First-principles data

crystal, space group, system, theory, remark, result, experimental value
CdHgTe2, P3m1, -, Stillinger-Weber (force field), -, volume 33.8 Å³/atom, -
lead tin fluoride, C2221, -1% biaxial strain in the (010) plane, HSE06@PBE, -, theoretical band gap 4.09 eV, "unstrained PbSnF4 (fluorite, Fm-3m): band gap = 3.5 eV (quenched to room temperature)"
Na3Ag3NiO4, P63mc, -, PBE+U, -, magnetic moment 0.00 μB/atom, -
α-mercuric iodide, -, +2.4% biaxial strain in the (001) plane, PBEsol0, -, theoretical smallest direct gap 2.459 eV, "unstrained HgI2 (tetragonal, P42/nmc): band gap = 2.13 eV (300 K, direct)"
WTe2, -, "sheet, +1.6% uniaxial strain in its plane, at right angles to a shortest lattice vector", DFT (r2SCAN), -, ionization potential 4.83 eV, -
CuO2, Cmcm, at 5 GPa, DFT-LDA, -, theoretical band gap 0.00 eV, -
SrNbAsO6, P312, -, DFT (PBE), -, formation energy -2.29 eV/atom, -
La4MnO7, P63mc, -, DFT (r2SCAN), -, magnetic moment 0.00 μB/atom, -
Co3Cu3Cd2N2, P-4m2, +1.6% biaxial strain in the (001) plane, PET-OMat-S (machine-learned potential), -, "energy relative to the unstrained cell 4.285 meV/atom; mean in-plane stress, positive in tension 3.526 GPa", -
TaNbO5, Pmc21, +2.4% biaxial strain in the (010) plane, DFT (PBEsol), -, volume 18.2 Å³/atom, -
Sn3SiO8, R-3, +2.4% biaxial strain in the (0001) plane, DFT (PBEsol), -, strain normal to the (0001) plane -1.212 %, -
NbMo2S3Se3, P3m1, +1.5% biaxial strain in the (0001) plane, TPSS, -, theoretical band gap 0.00 eV, -
ZrHf2C3, P-3m1, on the lattice of ZrTa2C3, DFT (r2SCAN), -, density of states within about 0.2 eV of the Fermi level 0.121 states/eV per atom, -
InLi3H8N4, I-4, -, vdW-DF-C09, -, theoretical smallest direct gap 1.277 eV, -
cubic barium titanate, Pm-3m, -, GW (G₀W₀@LDA), -, theoretical band gap 3.12 eV, "band gap = 3.41 eV (thermal gap from high-temperature equilibrium conductivity (above 600 C), conductivity minimum vs PO2)"
Li6CdO4, P42/nmc, on the lattice of Li6ZnO4, LDA+U, -, electron effective mass 0.57 m_e, -
Ga2Al3PSb4, R3m, +1% biaxial strain in the (0001) plane, DFT (PBEsol), -, volume 27.5 Å³/atom, -
CuAu-ordered AlGaN2, -, -, DFT (PBE), -, volume 11.2 Å³/atom, -
sodium nitrite, Imm2, +1% uniaxial strain along [010], DFT (PBE), -, lattice constant a 3.625 Å; lattice constant b 5.530 Å; lattice constant c 5.601 Å; density 2.041 g/cm³; mean distance to the nearest neighbour 1.587 Å; shortest distance from N to its first shell of neighbours 1.273 Å, "NaNO2 (Imm2): a = 3.665, b = 5.358, c = 5.67 Å (diffraction, on the paper's own axes); unstrained NaNO2 (body-centered orthorhombic, Imm2): density = 2.168 g/cm³"
CdZnTe2, P3m1, -, DFT (PBE), doubtful, mean electronic relative permittivity 9.201, -
InAlN2, P3m1, -, DFT (PBE), -, lattice constant a 3.344 Å; lattice constant c 21.92 Å; density 5.314 g/cm³; mean distance to the nearest neighbour 1.986 Å; shortest distance from Al to its first shell of neighbours 1.880 Å; longest distance from Al to its first shell of neighbours 2.007 Å, -
Mo3S4Te2, -, "2D form, -0.8% uniaxial strain along a shortest lattice vector", PBE0@PBE, doubtful, ionization potential 5.43 eV, -
TaMo, R-3m, "+4.5% biaxial strain in the (0001) plane, other dimensions held", DFT (r2SCAN), -, mean distance to the nearest neighbour 2.758 Å; shortest distance from Ta to its first shell of neighbours 2.758 Å; longest distance from Ta to its first shell of neighbours 2.913 Å, -
LaPd2Ga3, P6/mmm, +1.2% biaxial strain in the (10-10) plane, CHGNet 0.3.0 (machine-learned potential), -, volume 18.9 Å³/atom, unstrained LaPd2Ga3 (P6/mmm): volume = 18.29 Å³/atom (diffraction)
WMoS4, P-6m2, +1.2% biaxial strain in the (0001) plane, PBE+D3(BJ), -, static dielectric constant 12.4, -
Ba2FeVO6, Pmm2, -, DFT-LDA, -, theoretical band gap 0.00 eV, -
YAlAs2, P4/mmm, -, DFT (PBEsol), -, volume 21.8 Å³/atom, -
YSc4In3N8, Pm, "+2% biaxial strain in the (001) plane, other dimensions held", hybrid DFT (HSE06), -, theoretical band gap 2.25 eV, -
NiVAs2, Pmn21, -, DFT (PBE), -, density of states within about 0.2 eV of the Fermi level 0.513 states/eV per atom; spin polarisation near the Fermi level -50.83 %; largest spin moment on one atom 1.003 μB, -
BaAlSiH, P3m1, -2.4% biaxial strain in the (0001) plane, DFT-LDA, -, "energy relative to the unstrained cell 11.55 meV/atom; mean in-plane stress, positive in tension -3.955 GPa", -
W3MoSe3Te5, Pm, -, DFT-LDA, doubtful: it includes the strain energy of another functional's geometry, formation energy -0.30 eV/atom, -
Ge2In2O5, P-3m1, -, DFT (r2SCAN), -, electron effective mass 0.21 m_e, -